Calculated properties

NbSeBr (space group C2/m, #12) by DFT (r2SCAN) -> mass density 5.44 g/cc, formation energy ΔE_cp relative to the most competing phases 21 meV atom⁻¹, E_coh 4.51 eV atom⁻¹
lanthanum carbide (La₂C) (space group R3̄m, #166) by r2SCAN+rVV10 -> cell volume per atom 28 A^3/atom
zinc cobalt selenide (ZnCo₂Se₄) (space group C2/m, #12) by DFT (r2SCAN) -> calculated band gap 0.0 eV
alpha-SnCsI₃ (space group Pm3̄m, #221) by hybrid DFT (HSE06) -> magnetic moment 0.0 μB per atom
Rb4Sn9 (space group I4mm) by DFT (r2SCAN) -> enthalpy of formation -0.3 eV atom⁻¹
zinc iodide (ZnI₂) (space group I4̄2d, #122) by r2SCAN+rVV10 -> enthalpy of formation -0.7 eV atom⁻¹ [experimental value: ZnI2 (I41/acd): formation enthalpy = -209 kJ/mol (298 K)]
rubidium silver iron fluoride (Rb₂AgFeF₆) (space group Fm3̄m, #225) by DFT (PBE) -> max. atomic moment 3.88 μ_B, saturation magnetization 0.00 T, energy of the lowest non-ferromagnetic order relative to the ferromagnetic state -14 meV per magnetic atom
delafossite CuCoO2 (space group R-3m) by DFT (r2SCAN) -> mass density 6.56 g/cc, formation energy ΔE_cp relative to the most competing phases -61 meV atom⁻¹, E_coh 4.69 eV atom⁻¹
intermetallic Zr₂TiNbAl₂ (space group P6̄m2, #187) by DFT (r2SCAN) -> enthalpy of formation -0.3 eV atom⁻¹
SrSb₂O₆ (space group P6₃/mcm, #193) by DD-r2SCANH with spin-orbit coupling -> calculated band gap 6.4 eV [experimental value: SrSb2O6 (P-31m): band gap = 5.0 eV (powder, optical)]
MgSiO₆H₆ (space group R3, #146) by r2SCAN+rVV10 -> enthalpy of formation -1.8 eV atom⁻¹
manganese rhenium fluoride (MnReF₆) (space group R3̄, #148) by r2SCAN+U -> magnetic moment 0.2 μB per atom
potassium lithium iodide (KLi₃I₄) (space group I4̄2m, #121) by DFT (r2SCAN) -> cell volume per atom 35 A^3/atom
Cu6TaNbSe8 (space group F-43m) by hybrid DFT (HSE06) -> cell volume per atom 24 A^3/atom
K₃Br₃F₁₀ (space group Cmmm, #65) by DFT (PBE) -> cell volume per atom 27 A^3/atom
intermetallic TiPtCu (space group I4mm, #107) by DFT (r2SCAN) -> cell volume per atom 14 A^3/atom